Computed values

Task: estimate the PET-MAD-S 1.6 (machine-learned potential) result for monoclinic SnGe₄Se₂Te₃ (Cm, No. 8).
Answer: cell volume per atom 27.4 A^3/atom

Task: estimate the PET-OMAD-S (machine-learned potential) result for rhombohedral AgSbTe₂ (R3̄m, No. 166).
Answer: cell volume per atom 27.0 A^3/atom
When AgSbTe2 (P4/mmm) is measured, the volume is 27.91 Å³/atom (293 K, diffraction).